Computed values

scheelite NaTcO$_{4}$
functional: PBE
atomic volume: 14.9 Å³/atom

monoclinic Y$_{2}$NiSi$_{2}$ (space group C2/m)
functional: r²SCAN
atomic volume: 18.9 Å³/atom

trigonal Lu$_{2}$Ge$_{2}$As$_{2}$Se$_{3}$ (space group P-3m1)
functional: r2SCAN+D4
atomic volume: 26.0 Å³/atom

NaCu4Te4 (space group P-6m2)
functional: r²SCAN
atomic volume: 24.6 Å³/atom

VOs8 (space group I4/mmm)
functional: r²SCAN
atomic volume: 14.0 Å³/atom

monoclinic Rb$_{3}$(OH)$_{3}$·2H$_{2}$O (space group Pm)
functional: PBEsol
atomic volume: 12.2 Å³/atom

RbCuF4 (space group Cmcm)
functional: r2SCAN+rVV10
atomic volume: 14.1 Å³/atom

trigonal Pd$_{2}$ZrO$_{6}$ (space group P-31m)
functional: r2SCAN+rVV10
atomic volume: 11.2 Å³/atom

orthorhombic Sc$_{2}$Hf$_{2}$ZrPt$_{5}$ (space group Cmcm)
functional: r²SCAN
atomic volume: 18.7 Å³/atom

hexagonal CaRh$_{3}$SiB (space group P-6m2)
functional: r²SCAN
atomic volume: 14.7 Å³/atom

orthorhombic LuO(OH) (space group Pmn2$_{1}$)
functional: r²SCAN
atomic volume: 10.9 Å³/atom

tetragonal LiTi$_{4}$MoAl$_{4}$ (space group P4/m)
functional: r²SCAN
atomic volume: 15.9 Å³/atom

tetragonal NaBa$_{2}$Ag$_{3}$S$_{4}$ (space group P-4m2)
functional: r²SCAN
atomic volume: 23.1 Å³/atom

orthorhombic CuMnRhO$_{4}$ (space group Imma)
functional: r²SCAN
atomic volume: 10.5 Å³/atom

GdCrO$_{4}$ zircon
functional: PBE
atomic volume: 13.9 Å³/atom
measured: volume = 13.66 Å³/atom (diffraction)

CsTl2Cl3 (space group P-3m1)
functional: PBE
atomic volume: 33.4 Å³/atom

tetragonal Ag$_{2}$Se (space group P42$_{1}$2)
functional: r²SCAN
atomic volume: 23.4 Å³/atom
measured: Ag2Se (P212121): volume = 19.86 Å³/atom (290 K, diffraction)

brucite Mg(OH)$_{2}$ (space group P-3m1)
functional: r2SCAN+D3
atomic volume: 7.8 Å³/atom
measured: volume = 8.15 Å³/atom (diffraction)

monoclinic LiBi$_{2}$FeS$_{5}$ (space group C2/m)
functional: r²SCAN
atomic volume: 21.6 Å³/atom

orthorhombic LiBi$_{3}$O$_{4}$I$_{2}$ (space group Amm2)
functional: r2SCAN+rVV10
atomic volume: 20.6 Å³/atom

CsSn (space group I41/a)
functional: r²SCAN
atomic volume: 55.0 Å³/atom
measured: CsSn (I41/acd): volume = 45.51 Å³/atom (295 K, diffraction)

Mn2YO4 (space group P21/m)
functional: r²SCAN
atomic volume: 11.9 Å³/atom

RbReN3Cl5 (space group I4/mmm)
functional: r2SCAN+rVV10
atomic volume: 24.5 Å³/atom

orthorhombic LaCoSn (space group Pnma)
functional: PBE
atomic volume: 22.4 Å³/atom